As1 Nb3 P3 Ta1 [Cm] was studied in r2SCAN meta-GGA, where its volume equals 16 Å³ per atom. Within rigid-ion Morse (force field), thortveitite (Sc2Si2O7) [C2/m] is found to have a volume of 12 Å³ per atom. As measured, it has a volume of 11.47 Å³/atom (diffraction). Co3 Cu2 In1 [C2/m] was studied in SevenNet-0 (machine-learned potential), where its volume equals 13 Å³ per atom. Hf1 N2 W3 [P4mm] was studied in HSE06 hybrid DFT, where its volume equals 12 Å³ per atom. Within HSE06 hybrid DFT, Ag4 Ca2 Cd3 Mg1 [P-4m2] is found to have a volume of 24 Å³ per atom. Within PET-MAD-S 1.6 (machine-learned potential), Cu2In3Au2 [C2/m] is found to have a volume of 18 Å³ per atom. Within DFT (PBEsol), tetragonal BaCu2S2 (-0.75% [110] uniaxial strain) is found to have a volume of 18 Å³ per atom. In the lab, unstrained BaCu2S2 (Pnma) shows a volume of 19.51 Å³/atom (diffraction). Within HSE06 hybrid DFT, Cs1 F4 P1 [C2] is found to have a volume of 22 Å³ per atom. Within GAM, B1 Ni3 Sr1 [Imma] is found to have a volume of 15 Å³ per atom. Within r2SCAN meta-GGA, Ir5Ni2Si2Ge2 [P3m1] is found to have a volume of 14 Å³ per atom. As1 P3 Pd2 Sr1 [Imm2] (+1.6% isotropic strain within the (010) plane) was studied in HSE06 hybrid DFT, where its volume equals 21 Å³ per atom. WSnO4 [Pnna] was studied in PET-OMAD-S+D3(BJ) (machine-learned potential), where its volume equals 13 Å³ per atom. As measured, it has a volume of 13.65 Å³/atom (diffraction). NaCl-type SrO was studied in r2SCAN meta-GGA, where its volume equals 17 Å³ per atom. Measurements on SrO (Fm-3m) find a volume of 17.19 Å³/atom (298 K, diffraction). Within r2SCAN+D3(BJ), Bi2Te3-type In2Te3 [R-3m] is found to have a volume of 31 Å³ per atom. Experiment gives In2Te3 (F-43m) a volume of 35.18 Å³/atom (diffraction). Ca1 O6 Pb2 Ti1 [F-43m] was studied in HSE06 hybrid DFT, where its volume equals 13 Å³ per atom. In2GaSbN4 [Amm2] was studied in r2SCAN meta-GGA, where its volume equals 15 Å³ per atom. laitakarite (Bi4Se3) [R-3m] (-1.2% uniaxial strain along [11-20]) was studied in GFN1-xTB (tight binding), where its volume equals 27 Å³ per atom. When unstrained Bi4Se3 (R-3m) is measured, the volume is 30.08 Å³/atom (diffraction). Within HSE06 hybrid DFT, Cd3 Mg1 S1 Te3 [P3m1] is found to have a volume of 32 Å³ per atom. Al4 Ni3 Ru2 W1 [P4mm] was studied in r2SCAN meta-GGA, where its volume equals 13 Å³ per atom. Within HSE06 hybrid DFT, Ge2 Pb1 Sn1 Ti4 [P2/m] is found to have a volume of 19 Å³ per atom. Au1 In4 [I41/a] was studied in DFT (PBEsol), where its volume equals 24 Å³ per atom. rhombohedral perovskite LaGaO3 (pressure: 1.5 GPa) was studied in MS1, where its volume equals 12 Å³ per atom. When LaGaO3 (R-3c) at ambient pressure is measured, the volume is 11.91 Å³/atom (diffraction). HfTi3CN2 [P1] (-0.8% uniaxial strain along [100]) was studied in MACE-MPA-0 (machine-learned potential), where its volume equals 12 Å³ per atom. Within DFT (PBEsol), Ge1 Sn11 [P31m] is found to have a volume of 34 Å³ per atom. Nb1 Ni5 Pd3 [Imm2] was studied in r2SCAN meta-GGA, where its volume equals 13 Å³ per atom. wolframite-type GaTaO4 [P2/c] was studied in PET-OMAD-S (machine-learned potential), where its volume equals 11 Å³ per atom. Pt3Cu4 [R3m] (-2% biaxial strain in the (0001) plane) was studied in PET-OMat-S (machine-learned potential), where its volume equals 13 Å³ per atom. Within r2SCAN meta-GGA, beta-Ag3VO4 is found to have a volume of 15 Å³ per atom. In the lab, Ag3VO4 (C2/c) shows a volume of 14.55 Å³/atom (153 K, diffraction). Within r2SCAN meta-GGA, Cu1 F6 Mo1 [R-3] is found to have a volume of 13 Å³ per atom. Ag1 In1 [P6/mmm] was studied in PET-OMAD-S (machine-learned potential), where its volume equals 22 Å³ per atom. NbMoN2 [P-6m2] was studied in PET-OMat-S (machine-learned potential), where its volume equals 11 Å³ per atom. Na2ZnSiTe4 [I-4] (at 2 GPa) was studied in PET-MAD-S 1.6 (machine-learned potential), where its volume equals 30 Å³ per atom.